DFT results

We ran PBEsol on AuIn3 (space group I4/mmm, tetragonal) and found that its mean density of states in a window of roughly ±0.2 eV centred on E_F is 0.454 states/eV per atom and its avg. Fermi velocity v_F is 12.59 10⁵ m/s.
When MnFeCo3Ni3 (space group P-4m2) (+3.6% biaxial strain in the (001) plane, other dimensions held) is calculated with LDA, the net spin moment is 1.40 μB/atom.
When NbMoTiVO8 (space group Cm, monoclinic) is calculated with r²SCAN (remark: doubtful: it includes the strain energy of another functional's geometry), the ΔH_f is -2.63 eV per atom.
When 2H-molybdenum(IV) telluride (space group P6_3/mmc, hexagonal) (biaxially strained by -1.5% in the (0001) plane) is calculated with HSE06@PBE, the calculated electronic band gap is 1.13 eV. Measurements on unstrained MoTe2 (2H (alpha), P63/mmc) find a band gap of 0.96 eV (77 K, scanning tunneling spectroscopy).
We ran PBE on Li2AgAl (space group Fm-3m) and found that its mean density of states in a window of roughly ±0.2 eV centred on E_F is 0.313 states/eV per atom, its avg. Fermi velocity v_F is 10.29 10⁵ m/s, its G_Hill is 18.54 GPa, its Young's modulus E in the Hill approximation is 48.78 GPa, its elastic stiffness constant C11 is 47.99 GPa and its elastic stiffness constant C12 is 42.20 GPa.
We ran PBE on Mg4TeSe3 (space group R3m) (-1% biaxial strain in the (0001) plane) and found that its effective mass of electrons is 0.19 m_0.
When ordered Zn0.75Hg0.25Te (space group P6_3mc, hexagonal) is calculated with MACE-MPA-0 (machine-learned potential) (remark: without LO-TO splitting), the maximum zone-center phonon frequency (no LO-TO splitting) is 164 cm⁻¹.
When Ti3SiO8 (space group C2/m, monoclinic) is calculated with PBE, the shortest Ti–neighbor distance in the first coordination shell is 1.923 angstrom and the largest Ti–ligand distance in the first coordination shell is 2.006 angstrom.
We ran SevenNet-0 (machine-learned potential) on CdZn3S2Te2 (space group Cmm2, orthorhombic) and found that its average volume per atom is 26.2 Å³ per atom.
When ordered Hf0.5Ti0.5O2 (space group Pmn2_1, orthorhombic) (+2.25% biaxial (001) strain at constant perpendicular cell length) is calculated with PBEsol, the mean in-plane stress (negative in compression) is 5.809 GPa.
We ran AM05 on SnSi5 (space group P3m1) (+1.2% biaxial strain in the (0001) plane) and found that its calculated electronic band gap is 0.15 eV.
We ran PBE on ordered W0.5Mo0.5O3 (space group Pmm2, orthorhombic) (uniaxially strained by +1.5% along [100]) and found that its average volume per atom is 14.5 Å³ per atom.
We ran MACE-MPA-0 (machine-learned potential) on η-AuSn4 (space group Ccce, orthorhombic) and found that its average volume per atom is 26.2 Å³ per atom. When AuSn4 (Aea2) is measured, the volume is 24.84 Å³/atom (diffraction).
We ran PET-OMat-S (machine-learned potential) on ordered Hf0.75Zr0.25C (space group R-3m, rhombohedral) (uniaxially strained by -0.75% along [0001]) and found that its total energy per atom referenced to zero strain is 0.799 meV atom⁻¹ and its σ (uniaxial, tension positive) is -2.730 GPa.
We ran PET-MAD-S 1.6 (machine-learned potential) on ZnCd5Te6 (space group P31m) (-2% biaxial strain in the (0001) plane) and found that its average volume per atom is 33.1 Å³ per atom.
We ran HSE06 on ScAl5N6 (space group C2/m, monoclinic) (uniaxially strained by -1% along [010]) and found that its calculated electronic band gap is 3.96 eV.